DFT results

compound; space group; system; functional; remark; result; observed
trigonal tellurium; P3121; -; vdW-DF-cx; without LO-TO splitting; highest phonon wavenumber at q = 0 (without LO–TO splitting) 125 cm-1; highest zone-centre phonon 140 cm⁻¹ (trigonal, 300 K, Raman scattering)
RhAl3; Pm-3m; -1% uniaxial strain along [111]; revTPSS; -; average volume per atom 14.2 A^3/atom; -
Si3 Sn1; R-3m; -; DFT (LDA); -; average volume per atom 22.7 A^3/atom; -
TaNb5N6; P-6m2; -; MACE-MPA-0 (machine-learned potential); -; formation energy per atom -1.10 eV per atom; -
cuprite red copper oxide; -; -; revPBE; -; lowest ω_opt(Γ) (< 0 if imaginary) 87.60 cm-1; -
BNT; P4mm; at 4 GPa; DFT (LDA); -; "a-axis length 5.359 Å; lattice parameter c 3.943 Å; crystal density 6.214 g/cc; average nearest-neighbor distance 1.952 Å; minimum pair distance r_min around Bi sites 2.302 Å"; Na0.5Bi0.5TiO3 (alloy, rhombohedral perovskite, R3c) at ambient pressure: density 6.01 g/cm³ (ceramic, X-ray density, powder XRD Rietveld)
Hf4 Si1 Zn1; I422; uniaxial [110] strain of +1%; PET-OMAD-S (machine-learned potential); -; average volume per atom 18.6 A^3/atom; -
SnGe2N4; Pm; -1.5% uniaxial strain along [100]; DFT-PBE; -; effective mass of electrons 0.18 m0; -